Computed values

According to optB86b-vdW, BiO(IO₃) (space group Pca2₁, No. 29) has a ΔEf of -0.89 eV/atom.
According to r²SCAN-L, TaNi₃ (space group P2₁/m, No. 11) has an atomic volume of 12.2 Å3/atom. As measured, TaNi3 (Pmmn) has a volume of 12.34 Å³/atom (diffraction).
At the vdW-DF2 level, Ruddlesden-Popper Sr2TiO4 (space group I4/mmm) shows a ΔEf of -3.41 eV/atom. When it is measured, the formation enthalpy is -2288 kJ/mol, or -3.387 eV/atom (298 K, Kubaschewski's thermochemical tables).
At the G0W0@r²SCAN, plus r²SCAN's shift by spin-orbit coupling level, YAG (Y3Al5O12) (space group Ia-3d) (on the r2SCAN structure) shows a calculated bandgap of 7.41 eV. In the lab, Y3Al5O12 (Ia-3d) shows an optical gap of 6.2 eV (garnet, approximate, ultraviolet absorption).
According to r²SCANh, scheelite-type LiGdF₄ has an atomic volume of 12.3 Å3/atom.
At the RPBE level, Rb2Zn3(SeO3)4 (space group P21/c) shows a ΔEf of -1.12 eV/atom.
At the HSE06 level, Tl₂Hg₃S₄ (space group C2/c, No. 15) (structure from r2SCAN with the rVV10 vdW correction) shows a calculated minimum direct energy gap of 2.38 eV.
According to RPBE, PrNi (space group Cmcm, No. 63) has a ΔEf of -0.29 eV/atom. As measured, it has a formation enthalpy of -56.19 kJ/mol, or -0.2912 eV/atom (powder, high-temperature direct synthesis calorimetry).
At the RPBE level, B2 CoAl shows a ΔEf of -0.56 eV/atom. When it is measured, the formation enthalpy is -108.4 kJ/mol (B2).
At the revTPSS level, Fe3Al (space group Fm-3m) shows an atomic volume of 11.4 Å3/atom.
At the PBE+D3 level, rock salt NbC (space group Fm3̄m, No. 225) shows a transverse optical phonon frequency at the Γ point of 542 cm⁻¹. When it is measured, the zone-centre TO phonon is 17 THz (zone-centre optical mode, TO and LO not distinguished).
According to r²SCAN0, B3 BeS has a unit-cell parameter a of 4.856 Å. When BeS (F-43m) is measured, a = 4.865 Å (sphalerite, 298 K).
According to AM05, CsSc(SeO3)2 (space group Pnma) has a unit-cell parameter a of 18.015 Å, a unit-cell parameter b of 5.632 Å and a unit-cell parameter c of 7.127 Å. Experimentally, CsSc(SeO3)2 (Pnma) has a = 17.48, b = 5.604, c = 6.992 Å (298 K, diffraction, on the paper's own axes).
At the G0W0@HSE06 level, CsBi₃Se₅ (space group Pnma, No. 62) (structure from r2SCAN with the rVV10 vdW correction) shows a calculated bandgap of 1.74 eV.
According to revPBE+D3, half-Heusler TiCoSn has a ΔEf of -0.31 eV/atom.
At the r2SCAN level, scheelite CaWO₄ shows an electronic dielectric constant of 3.60. Experiment gives it an electronic permittivity of 3.4 (in the basal plane).
According to PBE0, cubic BaSnO₃ (space group Pm3̄m, No. 221) has a calculated bandgap of 3.33 eV. In the lab, it shows a band gap of 3.2 eV (perovskite).
At the LDA level, villiaumite (NaF) shows a ΔEf of -2.89 eV/atom. Experiment gives it a formation enthalpy of -137.1 kcal/mol, or -2.9727 eV/atom (villiaumite).
According to vdW-DF-cx, rhombohedral LiNbO₃ (space group R3c, No. 161) has a ΔEf of -2.67 eV/atom. In experiments on it, the formation enthalpy is -1342 kJ/mol (rhombohedral, powder, 298 K, oxide melt solution calorimetry with thermochemical cycle).
At the PBEsol level, GdAg₂ (space group I4/mmm, No. 139) (remark: in its own antiferromagnetic order) shows a net magnetization of 0.00 μB per atom.
According to r²SCANh, Cs₂AgBiBr₆ double perovskite (structure from r2SCAN with the rVV10 vdW correction) has a calculated minimum direct energy gap of 3.26 eV. In experiments on Cs2AgBiBr6 (Fm-3m), the smallest direct gap is 2.5 eV (film, optical absorption).
At the AM05 level, zinc-blende CuCl (space group F-43m) shows a unit-cell parameter a of 5.324 Å. Measurements on it find a = 5.416 Å (sphalerite, 298 K).
According to BEEF-vdW, GdPd₃ (space group Pm3̄m, No. 221) has a Gd spin magnetic moment ms of 6.95 Bohr magnetons.
At the HISS level, Pb₂VO₂(SeO₃)₂Cl (space group P2₁, No. 4) (using the r²SCAN-relaxed structure) shows a calculated bandgap of 2.90 eV. When Pb2VO2(SeO3)2Cl (monoclinic) is measured, the band gap is 2.41 eV.
At the r²SCANh level, Sr₂SnS₃F₂ (space group Pnma, No. 62) shows a unit-cell parameter a of 5.961 Å, a unit-cell parameter b of 18.863 Å and a unit-cell parameter c of 5.971 Å. As measured, it has a = 5.936, b = 18.842, c = 5.949 Å (diffraction, on the paper's own axes).
According to PBE, LuCo₃B₂ (space group P6/mmm, No. 191) has a ΔEf of -0.52 eV/atom.
According to PET-MAD (a learned potential that was trained on r²SCAN), at its own relaxed structure and not DFT's, strontianite (SrCO₃) (space group Pnma, No. 62) has a ΔEf of -2.47 eV/atom. Experiment gives it a formation enthalpy of -1220.1 kJ/mol (298 K).
According to r²SCAN+D4, Ca2CuO3 (space group Immm) has a unit-cell parameter a of 3.234 Å, a unit-cell parameter b of 3.766 Å and a unit-cell parameter c of 12.118 Å. In experiments on it, a = 3.259, b = 3.779, c = 12.239 Å (diffraction, on the paper's own axes).
At the revTPSS level, calcite-type GaBO3 (space group R-3c) shows a unit-cell parameter a of 4.601 Å and a unit-cell parameter c of 14.258 Å. When GaBO3 (R-3c) is measured, a = 4.566, c = 14.176 Å (100 K, diffraction).
According to SCAN, sphalerite-type CdTe has an atomic volume of 34.8 Å3/atom. In experiments on it, the volume is 34.01 Å³/atom (diffraction).
According to PBEsol, β-K3AlF6 (space group I4/m) has a unit-cell parameter a of 13.292 Å and a unit-cell parameter c of 8.578 Å.
According to r2SCAN, EuCd2P2 (space group P-3m1) has an atomic volume of 23.1 Å3/atom.